{"compound": "GeLi₂MgS₃Se", "space_group": "P1, #1", "method": "PBEsol", "transverse wave speed c_T in a polycrystalline solid [km s⁻¹]": 2.351, "Debye temperature derived from elastic moduli [K]": 282.4}
{"compound": "Cu₃Ni", "space_group": "Pm-3m, #221", "method": "HSE12s", "frequency of the lowest Γ-point optical mode (negative values denote imaginary frequencies) [cm⁻¹]": 165.1}
{"compound": "AlAsGa₂N₂", "space_group": "P3m1, #156", "method": "HSE06", "formation energy per atom [eV per atom]": -0.42}
{"compound": "cubic SiSr₂", "method": "PBEsol", "bulk modulus [GPa]": 31}
{"compound": "S₂Si", "space_group": "P4₂/mnm, #136", "method": "PBEsol", "average volume per atom [Å³/atom]": 17.1, "measured": "S2Si (I-42d): volume = 21.34 Å³/atom (diffraction)"}
{"compound": "Mo₄Nb₂Ta", "space_group": "R3m, #160", "method": "r2SCAN", "density [g cm⁻³]": 10.78, "avg. NN distance r_NN [Å]": 2.740, "a [Å]": 4.532, "length of lattice vector c [Å]": 19.50, "average distance from the Ta site to its 8 nearest neighbors [Å]": 2.796}
{"compound": "Co₄Pt", "space_group": "Immm, #71", "system": "cell parameters taken from Co₄Ni", "method": "HSE06", "D(E) averaged from about 0.2 eV below to about 0.2 eV above E_F [states/eV per atom]": 0.337, "near-E_F spin polarization [%]": -35.31, "max. atomic spin moment m_s [μ_B]": 2.203}
{"compound": "Mg₃Sn₂Te₅", "space_group": "C2/m, #12", "method": "r2SCAN", "average volume per atom [Å³/atom]": 29.0}